DFT results

Task: estimate the PBEsol result for a neutral In vacancy (next to 4 As) in Al3In2As3Sb2 [Cm] (30-atom cell).
Answer: theoretical largest spacing between adjacent energy levels near the Fermi level 0.664 eV and theoretical highest occupied to lowest unoccupied eigenvalue gap 0.000 eV

Q: What does EAM (force field) give for CoCu<sub>2</sub> (001) [I4/mmm, #139] (16.5 Å thick film)?
A: The surface formation energy is 1.47 J/m².

Task: estimate the PBEsol result for Cu<sub>2</sub>CdSnTeS<sub>3</sub> [Cm, #8].
Answer: ΔH<sub>mix</sub> relative to Cu<sub>2</sub>CdSnTe<sub>4</sub> (I-42m) and Cu<sub>2</sub>CdSnS<sub>4</sub> (I-42m) 24.70 meV atom⁻¹

Task: estimate the rev-vdW-DF2 result for the point defect I<sub>Te</sub> (next to 6 Ge) in Ge<sub>2</sub>SbAlTe<sub>5</sub> [P3m1, #156] (1 of 20 replaced).
Answer: ΔE<sub>sub</sub> -0.14 eV

Task: estimate the RPBE result for the (0001) surface of Mg3Cd [P63/mmc] (5.1 Å film).
Answer: electronic density of states near the Fermi level (within about 0.2 eV) 0.371 states/eV per atom

Q: What does PBEsol give for Ge<sub>3</sub>Si (110) [C2/m, #12] (hydrogen-terminated film, 11.4 Å thick)?
A: The ionization potential is 4.47 eV.

Q: What does HSE06@PBE give for the (100) surface of Zn5SeTe4 [I-4] (18.9 Å film)?
A: The theoretical minimum vertical band gap is 2.016 eV.

Experiment gives Ge (Fd-3m) a volume of 22.64 Å³/atom (298 K, diffraction).
Q: What does PBEsol give for germanium-IV?
A: The volume per atom is 21.0 Å³ per atom.

When SnO2 (P42/mnm) is measured, the volume is 11.91 Å³/atom (diffraction).
Q: What does MACE-MPA-0 (machine-learned potential) give for tin dioxide [Pbca, #61]?
A: The volume per atom is 13.1 Å³ per atom.

Task: estimate the PBE result for a neutral Bi-on-Tl antisite in TlBiSe2 [R-3m] (under +1.2% of biaxial strain in the (0001) plane (on the ordered crystal's own axes), 28-atom cell) (remark: doubtful).
Answer: net spin magnetisation per cell 0.249 μ_B and largest single-site spin moment (m<sub>max</sub>) 0.048 μ_B

When Sm3InN (Pm-3m) is measured, the volume is 23.64 Å³/atom (diffraction).
Q: What does PBE give for inverse perovskite Sm<sub>3</sub>InN?
A: The volume per atom is 25.1 Å³ per atom.

Task: estimate the PBE result for InGa<sub>3</sub>P<sub>2</sub>Sb<sub>2</sub> [Cm, #8].
Answer: electronic density of states near the Fermi level (within about 0.4 eV) 0.038 states/eV per atom

Experimentally, Cu (Fm-3m) has a mean surface energy of 1.67 J/m² (solid-vapour, used for boundary data at 1065 C).
Q: What does PBE give for fcc copper (110) (7.6 Å thick film) (remark: doubtful: it includes the strain energy of another functional's geometry)?
A: The surface formation energy is 1.54 J/m².

Q: What does PBE give for In<sub>2</sub>AlP<sub>3</sub> (11-20) [P3m1, #156] (8.2 Å thick film)?
A: The CBM depth below vacuum is 3.96 eV.

Q: What does PBE give for GaAl<sub>4</sub>P<sub>5</sub> (100) [I-4, #82] (13.0 Å thick film) (remark: doubtful: it includes the strain energy of another functional's geometry)?
A: The surface formation energy is 1.50 J/m².

Task: estimate the LDA result for a 2D sheet of SnScSbTe<sub>4</sub>.
Answer: a-axis length 4.196 Å and geometric thickness (center to center of the outermost atoms) 10.65 Å

Q: What does PBE give for the (10-10) surface of ScInF6 [R-3] (4.9 Å film) (remark: doubtful: it includes the strain energy of another functional's geometry)?
A: The surface formation energy is 0.54 J/m².

Q: What does SevenNet-l3i5+D3(BJ) (machine-learned potential) give for the point defect P<sub>O</sub> (site 2 of 4) in BaSr<sub>2</sub>Hf<sub>3</sub>O<sub>9</sub> [P4/mmm, #123] (1 of 18 replaced)?
A: The ΔE<sub>sub</sub> is 6.89 eV.

Q: What does PBE give for Zr<sub>4</sub>InGa [P-6m2, #187]?
A: The formation energy from the elements is -0.34 eV atom⁻¹.

Q: What does AM05 give for BiTaN<sub>2</sub>S [P-6m2, #187]?
A: The electronic density of states near the Fermi level (within about 0.4 eV) is 0.154 states/eV per atom.

Q: What does WC give for rock-salt cesium chloride (110) (17.5 Å thick film)?
A: The CBM depth below vacuum is 0.58 eV.

Q: What does PBEsol+U give for the (010) surface plane of mohite (dicopper tin trisulfide) (17.1 Å thick film) (remark: doubtful: it includes the strain energy of another functional's geometry)?
A: The surface formation energy is 0.55 J/m².

Task: estimate the r²SCAN result for the (001) surface plane of baddeleyite (zirconia) (10.4 Å thick film).
Answer: ionization potential 7.33 eV

Task: estimate the PBE0 result for the point defect W<sub>Te</sub><sup>×</sup> (site 2 of 3) in W<sub>4</sub>Se<sub>5</sub>Te<sub>3</sub> [Pm, #6] (24-atom simulation cell) (remark: doubtful).
Answer: theoretical largest spacing between adjacent energy levels near the Fermi level 0.819 eV

Task: estimate the MACE-MPA-0 (machine-learned potential) result for xenotime-type scandium arsenate.
Answer: volume per atom 12.1 Å³ per atom

Task: estimate the rev-vdW-DF2 result for PtPdSe<sub>2</sub>S<sub>2</sub> [Pc, #7] (remark: doubtful: the result may have an error that comes from the set-up or the analysis).
Answer: average interlayer spacing 7.818 Å

Task: estimate the r²SCAN result for InGaAlSb<sub>3</sub> (010) [Cm, #8] (19.9 Å thick film) (remark: doubtful: it includes the strain energy of another functional's geometry).
Answer: surface formation energy 0.49 J/m²

Task: estimate the AM05 result for a 2D sheet of ZrPI [P3m1, #156] (1 monolayer).
Answer: m<sub>e</sub>* 0.58 m₀

Q: What does r2SCAN+rVV10 give for HfNi<sub>4</sub>As<sub>2</sub> (001) [P4<sub>2</sub>/mnm, #136] (9.4 Å thick film)?
A: The work function Φ is 4.64 eV.

Task: estimate the PBE+D3(BJ) result for a 2D sheet of BiSbTe<sub>3</sub> [P2/m, #10] (2 layers thick).
Answer: theoretical minimum vertical band gap 0.485 eV

Task: estimate the PBEsol result for a neutral Li interstitial in Li2TaSbO6 [R3] (40-atom cell, from the pure elements).
Answer: defect formation enthalpy ΔH<sub>f</sub> -0.63 eV

Task: estimate the PBEsol result for a slab model of the (110) surface of cadmium selenide (~8 Å thick, outermost Se replaced by Te).
Answer: work function Φ 4.77 eV